First-principles data

Al₃As₂P (No. 119)
functional: PBE+D3
remark: doubtful
mean electron effective mass: 0.33 electron masses

BaSrNbTiO6 (P4/mmm), 2 + 2 superlattice
functional: DFT (PBE)
remark: doubtful: it includes the strain energy of another functional's geometry
formation energy: -2.97 eV per atom

CHfNTi (No. 156), SL with (m, n) = (1, 1)
functional: SCAN
density of states within about 0.4 eV of the Fermi level: 0.333 states/eV per atom

lanthanum aluminum gallium oxide La₂AlGaO₆ (No. 123), SL with (m, n) = (1, 1)
functional: DFT (PBEsol)
bulk modulus: 202 GPa

WTe₂ (tungsten ditelluride), free-standing 2D crystal, bilayer, parallel stacking, Te over Te
functional: TPSS
calculated band gap: 1.10 eV

Co2Ni2SiGe3 (Pm), 1 + 1 superlattice
functional: DFT (PBE)
formation energy: -0.33 eV per atom

MoSeS (molybdenum sulfide selenide) (No. 7), SL with (m, n) = (2, 2)
functional: GFN1-xTB (tight binding)
remark: doubtful: it relaxed to a cell whose proportions differ from the given one's by over 8%
volume: 18.9 Å³ per atom

Cd2AsBr, sheet
functional: r2SCAN meta-GGA
remark: doubtful
electron affinity: 4.27 eV

BrCl₄Cs₂ISn₂ (No. 123), SL with (m, n) = (1, 1)
functional: GW (G0W0@PBEsol)
calculated band gap: 1.28 eV

ZnIn₂S₄ (zinc indium sulfide), free-standing 2D crystal, bilayer, parallel stacking, S above subsurface S
functional: DFT-LDA
remark: doubtful
density of states within about 0.2 eV of the Fermi level: 0.130 states/eV per atom

sodium copper indium iodide NaCuIn₂I₈ (No. 156), SL with (m, n) = (1, 1)
functional: PBE+D3(BJ)
density: 5.582 g/cm³
mean distance to the nearest neighbour: 3.012 Å
lattice constant a: 4.168 Å
lattice constant c: 26.33 Å
mean distance from Na to its 6 nearest neighbours: 3.118 Å
mean distance from Cu to its 6 nearest neighbours: 2.829 Å

IPTi₂ (No. 187)
functional: PET-OMat-S (machine-learned potential)
volume: 18.9 Å³ per atom

half-Heusler BiDyPt
functional: r2SCAN meta-GGA
remark: doubtful
density of states within about 0.4 eV of the Fermi level: 1.504 states/eV per atom
spin polarisation near the Fermi level: -86.20 %

Mo₄S₂Se₅Te (No. 156)
functional: PBE+D3(BJ)
volume: 19.5 Å³ per atom

BaSrCl4 (P4/mmm), 1 + 1 superlattice
functional: r2SCAN meta-GGA
bulk modulus: 35 GPa

lead hafnium titanium nitride Pb₂HfTiN₄ (No. 26), SL with (m, n) = (2, 2)
functional: DFT (PBEsol)
mean distance from Hf to its 4 nearest neighbours: 2.045 Å

HfZrGeSiS2 (P-4m2), 2 + 2 superlattice
functional: PW91
remark: doubtful: it includes the strain energy of another functional's geometry
formation energy: -1.15 eV per atom

LaThZn₄ intermetallic (No. 47), SL with (m, n) = (1, 1)
functional: r2SCAN+SOC
calculated band gap: 0.00 eV

CsCl-type cesium iodide (No. 221)
functional: DFT (PBEsol)
volume: 45.9 Å³ per atom
experiment: volume 47.62 Å³/atom (diffraction)

AsBa₂BiCd₂F₂ (No. 99), SL with (m, n) = (1, 1)
functional: DFT (PBE)
transverse speed of sound in a polycrystal: 1.736 km/s
elastic Debye temperature: 194.8 K

WSSe, sheet
functional: LDA+SOC
remark: doubtful
ionization potential: 5.79 eV

europium indium silicide EuIn₂Si₂ (No. 99)
functional: DFT (PBEsol)
lattice constant a: 4.378 Å
lattice constant c: 7.120 Å
density: 5.328 g/cm³
mean distance to the nearest neighbour: 2.790 Å
mean distance from Si to its 5 nearest neighbours: 2.847 Å

Ge₂SSe₃Sn₂ (No. 6), SL with (m, n) = (4, 4)
functional: rev-vdW-DF2
density: 5.433 g/cm³
mean distance to the nearest neighbour: 2.626 Å
lattice constant a: 4.415 Å
lattice constant b: 3.997 Å
lattice constant c: 22.57 Å
β of the conventional cell: 90.17 °

AlGaN2 (P-6m2), 1 + 1 superlattice
functional: DFT (PBEsol)
volume: 10.7 Å³ per atom

GePd₂Si (No. 26), SL with (m, n) = (1, 1)
functional: DFT (PBE)
density of states within about 0.4 eV of the Fermi level: 0.278 states/eV per atom

cadmium zinc selenide CdZnSe₂ (No. 115)
functional: r2SCAN meta-GGA
hole mass (harmonic mean over directions): 0.247 m_e

ZrNbCN (P4/nmm), 2 + 2 superlattice
functional: DFT-LDA
remark: doubtful: it includes the strain energy of another functional's geometry
formation energy: -1.41 eV per atom

fcc Ca (Fm-3m)
functional: SCAN
calculated band gap: 0.00 eV
experiment: band gap 0 eV (fcc, a metal, no gap)

Al₂SSe, free-standing 2D crystal, parallel-stacked bilayer with Se in the hollow position
functional: PET-OMAD-S+D3(BJ) (machine-learned potential)
binding energy of the two layers: 0.421 J/m²

CoCuAl₂ intermetallic (No. 123)
functional: r2SCAN meta-GGA
density of states within about 0.4 eV of the Fermi level: 0.285 states/eV per atom
spin polarisation near the Fermi level: 1.59 %
largest spin moment on one atom: 0.725 μB

RbSnBr₃ (rubidium tin bromide) (No. 221)
functional: PET-OMAD-S (machine-learned potential)
formation energy: -1.28 eV per atom

MoTe2, sheet, two layers, turned 180°, Te over Te
functional: rev-vdW-DF2
electron affinity: 4.01 eV